ordered CdS0.75Se0.25 [P-4m2, #115] / GW (G0W0@r²SCAN) / calculated largest energy gap near the Fermi level 1.607 eV / calculated energy gap between occupied and unoccupied states 1.607 eV
Zn7S6Te [R3m, #160], neutral point defect V(S) (site 3 of 6), supercell size: 42 atoms / HSE06 / calculated largest energy gap near the Fermi level 0.920 eV / calculated energy gap between occupied and unoccupied states 0.920 eV
Ag2CdSnTe4 [I-42m], I substituting for Te, 1 in 16 / TASK / calculated largest energy gap near the Fermi level 0.434 eV / calculated energy gap between occupied and unoccupied states 0.000 eV
ScGeSbTe4 [P1, #1] / HSE06 / calculated largest energy gap near the Fermi level 0.358 eV / calculated energy gap between occupied and unoccupied states 0.358 eV
beta-FeSi2 / HSE06 / calculated largest energy gap near the Fermi level 1.661 eV / calculated energy gap between occupied and unoccupied states 1.661 eV; vs experiment: band gap 0.85 eV (β, direct, approximate)
ordered Cs0.5Rb0.5C [Pnma, #62], neutral point defect V(Cs), supercell size: 32 atoms / HSE06 / calculated largest energy gap near the Fermi level 4.435 eV / calculated energy gap between occupied and unoccupied states 0.000 eV / net spin magnetisation per cell 1 μ_B / maximum spin magnetic moment on a single atom 0.059 μ_B
thortveitite-type In2Si2O7, point defect C(O) (site 3 of 3), 1-in-28 replacement / HSE06 (remark: doubtful: the cell isn't fully relaxed) / calculated largest energy gap near the Fermi level 2.627 eV / calculated energy gap between occupied and unoccupied states 2.627 eV / net spin magnetisation per cell 2 μ_B / maximum spin magnetic moment on a single atom 0.956 μ_B
ordered Mg0.25Zn0.75S0.5Te0.5 [Pm, #6], neutral point defect Mg(Zn) (site 1 of 3), supercell size: 32 atoms / HSE06 / calculated largest energy gap near the Fermi level 1.734 eV / calculated energy gap between occupied and unoccupied states 1.734 eV
Rb2ScInCl6 [R-3], neutral Rb vacancy, 30-atom cell / HSE06 / calculated largest energy gap near the Fermi level 2.395 eV / calculated energy gap between occupied and unoccupied states 0.954 eV / net spin magnetisation per cell 1 μ_B / maximum spin magnetic moment on a single atom 0.402 μ_B
Sr2IrNiO6 [I4/m, #87] / r²SCAN+rVV10 / calculated largest energy gap near the Fermi level 0.414 eV / calculated energy gap between occupied and unoccupied states 0.414 eV
chalcopyrite AgAlSe2 [#122], beryllium dopant on a silver site, 1 in 8 / HSE06 / calculated largest energy gap near the Fermi level 2.155 eV / calculated energy gap between occupied and unoccupied states 0.000 eV; vs experiment: undoped AgAlSe2 (I-42d): band gap 2.55 eV
Y5ScN6 [C2/m, #12], point defect La(Y) (site 3 of 3), 1-in-15 replacement / CAM-B3LYP / calculated largest energy gap near the Fermi level 3.879 eV / calculated energy gap between occupied and unoccupied states 3.879 eV
ordered Rb0.8K0.2H [R-3m, #166], neutral point defect V(H) (site 2 of 3), supercell size: 40 atoms / mBEEF / calculated largest energy gap near the Fermi level 2.389 eV / calculated energy gap between occupied and unoccupied states 0.547 eV
CdSbO3 [R3, #146], neutral point defect V(Sb) (site 1 of 2), supercell size: 30 atoms / HSE06 / calculated largest energy gap near the Fermi level 0.227 eV / calculated energy gap between occupied and unoccupied states 0.000 eV
kyanite (Al2SiO5) [P-1, #2], point defect Pt(Al) (site 4 of 4), 1-in-8 replacement / optB86b-vdW (remark: doubtful) / calculated largest energy gap near the Fermi level 1.400 eV; vs experiment: undoped Al2SiO5 (kyanite, P-1): band gap 9.4 eV (300 K, normal-incidence specular reflectance)
chalcopyrite ZnSnAs2 [I-42d, #122] / HSE06 / calculated largest energy gap near the Fermi level 0.658 eV / calculated energy gap between occupied and unoccupied states 0.658 eV; vs experiment: band gap 0.7 eV (polycrystal, thermal gap from Arrhenius slope of high-temperature conductivity)
K3NbO8 [#121], rubidium dopant on a potassium site (8-fold site), 1 in 12 / HSE06 / calculated largest energy gap near the Fermi level 4.627 eV / calculated energy gap between occupied and unoccupied states 4.627 eV
ordered BiSbSe1.5Te1.5 [C2/m, #12] / MGGAC / calculated largest energy gap near the Fermi level 0.691 eV / calculated energy gap between occupied and unoccupied states 0.691 eV
beta-BiTaO4, point defect Zr(Ta) (site 2 of 2), 1-in-4 replacement / BLYP / calculated largest energy gap near the Fermi level 2.512 eV / calculated energy gap between occupied and unoccupied states 0.000 eV; vs experiment: undoped BiTaO4 (P-1): band gap 2.77 eV (powder, UV-visible diffuse reflectance)
Bi2O2Te [I4/mmm, #139], point defect Sb(Bi), x_Sb = 25% / HISS+SOC / calculated largest energy gap near the Fermi level 0.428 eV / calculated energy gap between occupied and unoccupied states 0.428 eV
Ga3Al5P8 [R3m], neutral Ga vacancy (site 1 of 3), 48-atom cell / HSE06 / calculated largest energy gap near the Fermi level 1.022 eV / calculated energy gap between occupied and unoccupied states 0.000 eV
CaTi2O4-type MgAl2O4 / HSE06 / calculated largest energy gap near the Fermi level 7.109 eV / calculated energy gap between occupied and unoccupied states 7.109 eV
ordered Sc0.375Ga0.375Al0.25N [Cmm2, #35] / DD-r²SCANH / calculated largest energy gap near the Fermi level 4.193 eV / calculated energy gap between occupied and unoccupied states 4.193 eV
MnCr2TiSe6 [R3], Sn substituting for Cr (site 1 of 2), 1 in 6 / B3PW91 (remark: doubtful: the run may have ended in a false, metastable or unconverged electronic or spin state) / calculated largest energy gap near the Fermi level 0.943 eV / calculated energy gap between occupied and unoccupied states 0.943 eV / net spin magnetisation per cell 1 μ_B
tetragonal Pb3O4, point defect Zr(Pb) (6-fold site), 1-in-12 replacement / HISS / calculated largest energy gap near the Fermi level 2.844 eV / calculated energy gap between occupied and unoccupied states 2.844 eV; vs experiment: undoped Pb3O4 (P42/mbc): band gap 2.1 eV (diffuse reflectance spectroscopy)
half-Heusler VCoGe / RS-DDH / calculated largest energy gap near the Fermi level 1.106 eV / calculated energy gap between occupied and unoccupied states 1.106 eV
Sn2Si5 [C2/m, #12] / r2SCAN / calculated largest energy gap near the Fermi level 0.288 eV / calculated energy gap between occupied and unoccupied states 0.288 eV
SrGaF5 [C2/c, #15] / DD-RSH-CAM / calculated largest energy gap near the Fermi level 13.16 eV / calculated energy gap between occupied and unoccupied states 13.16 eV
ordered AlP0.2Sb0.8 [Imm2, #44], neutral point defect V(Al) (next to 2 P and 2 Sb), supercell size: 70 atoms / HSE06 / calculated largest energy gap near the Fermi level 0.864 eV / calculated energy gap between occupied and unoccupied states 0.000 eV
BaCuN [P42/mmc, #131], point defect Mg(Cu), 1-in-8 replacement / HSE06 / calculated largest energy gap near the Fermi level 0.269 eV / calculated energy gap between occupied and unoccupied states 0.000 eV
Y3CuGeS7 [P63, #173], point defect Cl(S) (site 2 of 3), 1-in-28 replacement / HSE06 / calculated largest energy gap near the Fermi level 1.147 eV / calculated energy gap between occupied and unoccupied states 1.133 eV / net spin magnetisation per cell 1 μ_B / maximum spin magnetic moment on a single atom 0.236 μ_B; vs experiment: undoped Y3CuGeS7 (hexagonal, P63): band gap 2.12 eV (approximate)
SbAlTe3 [P-1, #2], point defect Sn(Sb), 1-in-6 replacement / HSE06 / calculated largest energy gap near the Fermi level 0.327 eV / calculated energy gap between occupied and unoccupied states 0.000 eV